DFT results

Compound, Symmetry, System, Method, Result, observed
Pd-Ni-Au-In compound PdNi₃Au₃In₃, "P3m1, No. 156", (0001)-plane biaxial strain: -1.6%, r²SCAN, unit cell dimension a 4.255 Å; lattice constant c 10.81 Å; density ρ 11.93 g/cm³; average distance from each atom to its closest neighbor 2.581 Å; distance from palladium to the closest atom in its first coordination shell 2.579 Å; distance from Pd to its farthest first-shell neighbor 2.929 Å, -
Ca-Y compound Ca₃Y, "P4/nmm, No. 129", -, r²SCAN, unit cell dimension a 3.884 Å; lattice constant c 21.44 Å; density ρ 2.147 g/cm³; average distance from each atom to its closest neighbor 3.754 Å; minimum pair distance r_min around Y sites 3.487 Å, -
InKP₂S₇, "C2, No. 5", 2 GPa, r²SCAN, unit cell dimension a 8.669 Å; b-axis lattice constant 9.876 Å; lattice constant c 6.114 Å; density ρ 2.820 g/cm³; average distance from each atom to its closest neighbor 2.193 Å; distance from potassium to the closest atom in its first coordination shell 3.320 Å, "InKP2S7 (C2): a = 8.751, b = 9.969 Å (X-ray diffraction, on the paper's own axes); InKP2S7 (phase not stated) at ambient pressure: density = 2.686 g/cm³ (single crystal, calculated from X-ray cell)"
C₂H₃N, "P2₁/c, No. 14", 1.5 GPa, r2SCAN+D3(BJ), unit cell dimension a 3.716 Å; b-axis lattice constant 7.737 Å; lattice constant c 7.409 Å; density ρ 1.291 g/cm³; average distance from each atom to its closest neighbor 1.111 Å, "C2H3N (P21/c): a = 4.102, b = 8.244, c = 7.97 Å (single crystal, 201 K, single-crystal X-ray diffraction, on the paper's own axes)"
C₂N₂Se, "Cmce, No. 64", -, HSE06+D3, unit cell dimension a 8.888 Å; b-axis lattice constant 7.190 Å; lattice constant c 13.31 Å; density ρ 2.047 g/cm³; average distance from each atom to its closest neighbor 1.294 Å, -
BaPdPO6, P312, -, r²SCAN, unit cell dimension a 4.933 Å; lattice constant c 5.773 Å; density ρ 5.060 g/cm³; average distance from each atom to its closest neighbor 1.840 Å, -
orthorhombic V₂O₅, "Pmmn, No. 59", -, HSE06+D3, unit cell dimension a 3.539 Å; b-axis lattice constant 11.39 Å; lattice constant c 4.497 Å; density ρ 3.330 g/cm³; average distance from each atom to its closest neighbor 1.679 Å, "a = 3.545, b = 11.498, c = 4.345 Å (diffraction, on the paper's own axes), density = 3.35 g/cm³ (orthorhombic)"
PbFCl-type BaFBr, -, -, PBEsol, unit cell dimension a 4.471 Å; lattice constant c 7.406 Å; density ρ 5.298 g/cm³; average distance from each atom to its closest neighbor 2.893 Å, "a = 4.503, c = 7.435 Å (PbFCl type), density = 4.96 g/cm³ (291 K)"
Au₃InSb₂ (gold indium antimonide), "Cmcm, No. 63", uniaxial strain ε = +2% along [100], r²SCAN, unit cell dimension a 13.45 Å; b-axis lattice constant 7.492 Å; lattice constant c 5.577 Å; density ρ 11.22 g/cm³; average distance from each atom to its closest neighbor 2.825 Å; distance from indium to the closest atom in its first coordination shell 2.884 Å, -
CTe2, Pbcn, -, r2SCAN+D3(BJ), unit cell dimension a 6.510 Å; b-axis lattice constant 8.374 Å; lattice constant c 7.693 Å; density ρ 4.233 g/cm³; average distance from each atom to its closest neighbor 1.904 Å; distance from carbon to the closest atom in its first coordination shell 1.904 Å, -
MnFeSi₂ (manganese iron silicide), "P4/mmm, No. 123", -, PBEsol, unit cell dimension a 3.891 Å; lattice constant c 2.743 Å; density ρ 6.673 g/cm³; average distance from each atom to its closest neighbor 2.381 Å, -
TiC, P63/mmc, at 4 GPa, r²SCAN, unit cell dimension a 3.025 Å; lattice constant c 5.343 Å; density ρ 4.696 g/cm³; average distance from each atom to its closest neighbor 2.199 Å; distance from carbon to the closest atom in its first coordination shell 2.199 Å; distance from C to its farthest first-shell neighbor 2.199 Å, "TiC (Fm-3m) at ambient pressure: density = 4.9 g/cm³ (fibre); TiC (hexagonal martensite, P63/mmc) at ambient pressure: a = 3.06 Å (deformation-induced martensite)"